Computed values

- NbTaAl₁₀ (P312, no. 149): DFT-PBEsol (remark: doubtful) DOS within ~0.4 eV of EF 0.486 states/eV per atom
- InGaSe₂ (P4/ncc, no. 130): rev-vdW-DF2 DOS within ~0.4 eV of EF 0.144 states/eV per atom, energy per atom referenced to the P3m1 structure 0.73 meV/atom
- HfNb₃O₈ (Immm, no. 71), at a pressure of 6 GPa: rSCAN DOS within ~0.4 eV of EF 0.425 states/eV per atom
- Co7Si4 (P-6m2), spins alternating (11-20) planes: DFT-PBE (remark: doubtful: the average over energy may be far from the value at the Fermi level itself, and can even change the other way) DOS within ~0.4 eV of EF 1.027 states/eV per atom
- WTiO₄ (Pmmm, no. 47), (100)-plane biaxial strain: +3%: SCAN DOS within ~0.4 eV of EF 0.400 states/eV per atom
- TaTi₂NbO₈ (Pmmm, no. 47): DFT-r2SCAN DOS within ~0.4 eV of EF 0.423 states/eV per atom, electron spin polarization in an energy window around EF 56.37 %, maximum spin magnetic moment on a single atom 0.479 Bohr magnetons
- TaVS5 (P2/m): DFT-PBEsol DOS within ~0.4 eV of EF 0.412 states/eV per atom
- NaNbOH3 (P-1): DFT-PBEsol DOS within ~0.4 eV of EF 0.179 states/eV per atom
- Ba₂TaSnO₆ (P4/mmm, no. 123), (001)-plane biaxial strain: +3%: DFT-PBEsol (remark: doubtful) DOS within ~0.4 eV of EF 0.174 states/eV per atom, strain energy Es 25.23 meV/atom
- MnFe₂Ni₉ (P4/mmm, no. 123), (001)-plane biaxial strain: -1%: DFT-PBEsol DOS within ~0.4 eV of EF 0.851 states/eV per atom, electron spin polarization in an energy window around EF -33.31 %, maximum spin magnetic moment on a single atom 3.188 Bohr magnetons, strain energy Es 1.871 meV/atom, avg. in-plane stress (+ = tension) -2.925 GPa
- Ba₂Ti₂Fe₂As₄O (I4/mmm, no. 139): rev-vdW-DF2 (remark: doubtful) DOS within ~0.4 eV of EF 0.683 states/eV per atom
- AuNi₉In₂ (Cmmm, no. 65), at a pressure of 6 GPa: optB88-vdW DOS within ~0.4 eV of EF 1.175 states/eV per atom, electron spin polarization in an energy window around EF -32.43 %, maximum spin magnetic moment on a single atom 0.316 Bohr magnetons
- Nb3P (I-42m), on the lattice of Mo3P: DFT-PBEsol DOS within ~0.4 eV of EF 0.764 states/eV per atom
- RuCo₂NiSi₈ (C2/m, no. 12), (010)-plane biaxial strain: +1%: revPBE (remark: doubtful: the average over energy may be far from the value at the Fermi level itself, and can even change the other way) DOS within ~0.4 eV of EF 0.394 states/eV per atom
- InLiO (P4/mmm, no. 123): DFT-PBEsol DOS within ~0.4 eV of EF 0.166 states/eV per atom
- Ga₂PSb (R3m, no. 160): DFT (LDA) DOS within ~0.4 eV of EF 0.077 states/eV per atom
- CdMn₅S₆ (C2/m, no. 12): DFT (LDA) (remark: not the ground state) DOS within ~0.4 eV of EF 0.721 states/eV per atom, electron spin polarization in an energy window around EF 2.43 %, maximum spin magnetic moment on a single atom 3.881 Bohr magnetons
- thiospinel CuIr₂S₄ (Fd3̄m, no. 227): SCAN (remark: doubtful) DOS within ~0.4 eV of EF 0.501 states/eV per atom
- Ni₉GaAl₂ (P4/mmm, no. 123), +3% axial strain in the [100] direction: DFT (LDA) (remark: doubtful) DOS within ~0.4 eV of EF 0.903 states/eV per atom, electron spin polarization in an energy window around EF -11.43 %
- Nb₇MoN₈ (Pmm2, no. 25), +2.4% equibiaxial strain in (010), other strain components zero: rev-vdW-DF2 DOS within ~0.4 eV of EF 0.255 states/eV per atom
- PdGe₂ (Cmce, no. 64): DFT-r2SCAN DOS within ~0.4 eV of EF 0.330 states/eV per atom
- Zr₄Al₂CN (P3̄1m, no. 162): DFT-PBEsol DOS within ~0.4 eV of EF 0.362 states/eV per atom, relative energy vs. P3̄m1 ordering -17.91 meV/atom
- Ta₂TiC₃ (C2/m, no. 12): DFT-PBEsol DOS within ~0.4 eV of EF 0.300 states/eV per atom
- W₃MoTe₈ (Pm, no. 6): DFT (LDA) DOS within ~0.4 eV of EF 0.318 states/eV per atom
- Zr₅Mn₅Si₆ (P31m, no. 157): DFT-PBEsol DOS within ~0.4 eV of EF 0.747 states/eV per atom, electron spin polarization in an energy window around EF -8.43 %, maximum spin magnetic moment on a single atom 2.900 Bohr magnetons
- AlMn (P4/mmm): r²SCAN+rVV10 (remark: not the ground state; doubtful: it relaxed to a cell whose proportions differ from the given one's by over 8%) DOS within ~0.4 eV of EF 0.945 states/eV per atom, maximum spin magnetic moment on a single atom 3.291 Bohr magnetons [lab value: AlMn (τ, P4/mmm): ordered moment 1.94 μB (for Mn)]
- Pt₈GeSi₇ (Cm, no. 8), (010)-plane biaxial strain: +1%: DFT (LDA) DOS within ~0.4 eV of EF 0.270 states/eV per atom
- HfWTi₂O₈ (P4̄m2, no. 115), (110)-plane biaxial strain: +3%: DFT-PBE (remark: doubtful) DOS within ~0.4 eV of EF 0.442 states/eV per atom, electron spin polarization in an energy window around EF 52.29 %
- PdCrO₂ (C2/m, no. 12): AM05 DOS within ~0.4 eV of EF 0.356 states/eV per atom, maximum spin magnetic moment on a single atom 2.520 Bohr magnetons [lab value: PdCrO2 (delafossite, R-3m): ordered moment 2.2 μB (single crystal, for Cr, 2 K, single-crystal neutron diffraction)]
- Sb (R-3m): rev-vdW-DF2 (remark: doubtful) DOS within ~0.4 eV of EF 0.488 states/eV per atom, energy per atom referenced to the R3̄m structure -8.42 meV/atom
- CsRbOs₄O₁₂ (I4̄m2, no. 119): DFT-PBEsol DOS within ~0.4 eV of EF 0.546 states/eV per atom
- CrGa4 (C2/m), +2% biaxial strain in the (001) plane: DFT-PBEsol DOS within ~0.4 eV of EF 0.511 states/eV per atom, maximum spin magnetic moment on a single atom 2.752 Bohr magnetons